Task: estimate the DFT-LDA result for cubic PbF2 [Fm-3m] (-3% biaxial strain in the (111) plane).
Answer: average volume per atom 15.8 Å^3/atom
Measurements on unstrained PbF2 (Fm-3m) find a volume of 17.38 Å³/atom (diffraction).

Task: estimate the revTPSS result for rhombohedral PbCdSSe [R3m] (-2% uniaxial strain along [0001]).
Answer: average volume per atom 24.3 Å^3/atom

Task: estimate the r²SCAN result for TaNbP2 [Imm2] (-1% biaxial strain in the (010) plane).
Answer: strain energy per atom 3.682 meV per atom and half-trace of the in-plane stress tensor (compression negative) -3.504 GPa

Task: estimate the r²SCAN result for rhombohedral BaTiO3 [R3m].
Answer: theoretical Eg (direct) 3.245 eV
In experiments on BaTiO3 (tetragonal, P4mm), the smallest direct gap is 3.05 eV (single crystal, 298 K, from k^2 extrapolation, optical absorption edge).

Q: What does PET-OMat-S (machine-learned potential) give for cubic PtCuAl [F-43m] (remark: without LO-TO splitting)?
A: The highest optical phonon frequency at Γ is 254 cm^-1.

Task: estimate the optB88-vdW result for orthorhombic GeSi11 [Pmm2] (+3% uniaxial strain along [010]).
Answer: average volume per atom 21.0 Å^3/atom

Q: What does HSE06@PBE give for ZrCl4 [P2/c] (-3.6% biaxial strain in the (001) plane, other dimensions held)?
A: The theoretical energy gap is 5.01 eV.

Task: estimate the GGA-PBEsol result for cubic ordered Hf0.5Zr0.5 [Pm-3m] (at 3 GPa).
Answer: near-Fermi-level density of states (DOS, window half-width ≈ 0.2 eV) 1.627 states/eV per atom, avg. Fermi velocity vF 4.180 10⁵ m/s and relative enthalpy ΔH vs. the P-6m2 polymorph 106.2 meV per atom

Task: estimate the GGA-PBEsol result for monoclinic ordered Ta0.5Nb0.5Si2 [P2] (+1.12% shear strain between [001] and [100]).
Answer: near-Fermi-level density of states (DOS, window half-width ≈ 0.4 eV) 0.306 states/eV per atom, strain energy per atom 0.817 meV per atom and shear stress τ 1.614 GPa

Task: estimate the PET-OMat-S (machine-learned potential) result for trigonal NiZnSn2 [P-3m1] (remark: without LO-TO splitting).
Answer: highest optical phonon frequency at Γ 222 cm^-1

Q: What does GW (G₀W₀@PBE) give for In3AlO6 [R3] (-2.4% uniaxial strain along [0001])?
A: The theoretical Eg (direct) is 3.044 eV.

Q: What does GGA-PBE give for monoclinic AuIn [Cm] (remark: doubtful: it includes the strain energy of another functional's geometry)?
A: The formation enthalpy is -0.07 eV/atom.
Measurements on AuIn (phase not stated) find a formation enthalpy of -10.8 kcal/mol (298.15 K).